Computed values

Q: What does HSE06 give for In3BN2P2 [P3m1, #156] (remark: without LO-TO splitting)?
A: The top optical phonon is 941 cm⁻¹.

Task: estimate the HSE06 result for LaGa3Al [I4mm, #107] (remark: without LO-TO splitting).
Answer: top optical phonon 330 cm⁻¹

Q: What does r2SCAN give for ScAuAg [I4mm, #107] (-2% uniaxial strain along [110]) (remark: without LO-TO splitting)?
A: The top optical phonon is 217 cm⁻¹.

Q: What does r2SCAN give for TiCoAuGa [I-4m2, #119] (at 4 GPa) (remark: without LO-TO splitting)?
A: The top optical phonon is 257 cm⁻¹.

Task: estimate the PET-MAD-S 1.6 (machine-learned potential) result for Zr3AgZn2 [P4/mmm, #123] (+1.6% biaxial strain in the (001) plane, other dimensions held) (remark: without LO-TO splitting).
Answer: top optical phonon 174 cm⁻¹

Task: estimate the r2SCAN result for CaFe2O4-type SrIn2O4 (+0.8% biaxial strain in the (001) plane) (remark: without LO-TO splitting).
Answer: top optical phonon 605 cm⁻¹

Q: What does r2SCAN give for HfTiZnIn [P4mm, #99] (+2.4% biaxial strain in the (001) plane, other dimensions held) (remark: doubtful: differences from other cells or methods may come from unequal k-meshes, smearings or other settings; without LO-TO splitting)?
A: The top optical phonon is 205 cm⁻¹.

Q: What does PBEsol give for Be2PN3 [Cmc2_1, #36] (+1.5% uniaxial strain along [001], other dimensions held) (remark: without LO-TO splitting)?
A: The top optical phonon is 1003 cm⁻¹.

Task: estimate the PET-OMAD-S (machine-learned potential) result for SnGeSi6 [P-42m] (remark: without LO-TO splitting).
Answer: top optical phonon 466 cm⁻¹

Task: estimate the PBEsol result for BeHgZnTe3 [Imm2, #44] (remark: without LO-TO splitting).
Answer: top optical phonon 443 cm⁻¹

Q: What does PET-OMat-S (machine-learned potential) give for Ti6Nb2VZn3 [Cmmm, #65] (+1.2% biaxial strain in the (001) plane) (remark: without LO-TO splitting)?
A: The top optical phonon is 239 cm⁻¹.

Q: What does r2SCAN give for Sc2AgF8 [C2/m, #12] (remark: without LO-TO splitting)?
A: The top optical phonon is 542 cm⁻¹.

Task: estimate the PBEsol result for CuAl3P2S2 [P-4m2, #115] (remark: without LO-TO splitting).
Answer: top optical phonon 477 cm⁻¹

Q: What does MACE-MPA-0 (machine-learned potential) give for Zr5Zn [P-62m, #189] (+2.25% shear strain between [1-100] and [11-20]) (remark: without LO-TO splitting)?
A: The top optical phonon is 153 cm⁻¹.

Q: What does rVV10 give for WV3S6Te2 [P3m1, #156] (remark: without LO-TO splitting)?
A: The top optical phonon is 385 cm⁻¹.

Measurements on unstrained BP (zinc blende, F-43m) find a highest zone-centre phonon of 794 cm⁻¹ (300 K, Raman scattering).
Q: What does r2SCAN give for wurtzite BP (+2.25% biaxial strain in the (11-20) plane, other dimensions held) (remark: without LO-TO splitting)?
A: The top optical phonon is 794 cm⁻¹.

Q: What does PBEsol give for BaHgZn2Ga [Imm2, #44] (at 2 GPa) (remark: without LO-TO splitting)?
A: The top optical phonon is 186 cm⁻¹.

Task: estimate the rVV10 result for 1T-NbSe2 (at 2 GPa) (remark: without LO-TO splitting).
Answer: top optical phonon 295 cm⁻¹

Q: What does PET-OMAD-S (machine-learned potential) give for V4CrFe [P4/mmm, #123] (-1% biaxial strain in the (001) plane) (remark: without LO-TO splitting)?
A: The top optical phonon is 333 cm⁻¹.

Task: estimate the PET-OMat-S (machine-learned potential) result for Au4SnSb [P4/mmm, #123] (remark: without LO-TO splitting).
Answer: top optical phonon 138 cm⁻¹

Q: What does HSE06 give for SrMgCd2Zn2 [P-3m1] (remark: without LO-TO splitting)?
A: The top optical phonon is 181 cm⁻¹.

Task: estimate the PBEsol result for In3Al2P3As2 [Imm2] (+1% biaxial strain in the (001) plane) (remark: without LO-TO splitting).
Answer: top optical phonon 399 cm⁻¹

Task: estimate the HSE06 result for Hf4TaW3Si4 [I-42m, #121] (-2.25% biaxial strain in the (001) plane) (remark: without LO-TO splitting).
Answer: top optical phonon 394 cm⁻¹

Task: estimate the PET-OMat-S (machine-learned potential) result for Cd3Sc3P3SeS2 [Cm, #8] (remark: without LO-TO splitting).
Answer: top optical phonon 322 cm⁻¹

Task: estimate the r²SCAN+rVV10 result for TlNbOBr4 [C2, #5] (+1.8% shear strain between [010] and [100]) (remark: without LO-TO splitting).
Answer: top optical phonon 695 cm⁻¹

Task: estimate the r2SCAN result for CaAcGaO4 [I4mm, #107] (on the lattice of SrAcGaO4) (remark: without LO-TO splitting).
Answer: top optical phonon 612 cm⁻¹

Task: estimate the PET-OMat-S (machine-learned potential) result for Heusler MnCo2Sn (+1.5% biaxial strain in the (001) plane) (remark: without LO-TO splitting).
Answer: top optical phonon 235 cm⁻¹

Task: estimate the EAM (force field) result for CoPdNi4 [Cmmm, #65] (+2.25% biaxial strain in the (001) plane, other dimensions held) (remark: without LO-TO splitting).
Answer: top optical phonon 268 cm⁻¹

Q: What does PBEsol give for half-Heusler HfIrSb [F-43m, #216] (remark: without LO-TO splitting)?
A: The top optical phonon is 179 cm⁻¹.

Task: estimate the PET-OMat-S (machine-learned potential) result for Mg2Mn5STe6 [R3m, #160] (remark: not the ground state; without LO-TO splitting).
Answer: top optical phonon 338 cm⁻¹

Task: estimate the HISS result for HfIn2Sn [I-4m2] (remark: without LO-TO splitting).
Answer: top optical phonon 153 cm⁻¹

Q: What does HSEsol give for Ag2TlPO4 [I-42m, #121] (on the lattice of Na2TlPO4) (remark: without LO-TO splitting)?
A: The top optical phonon is 1010 cm⁻¹.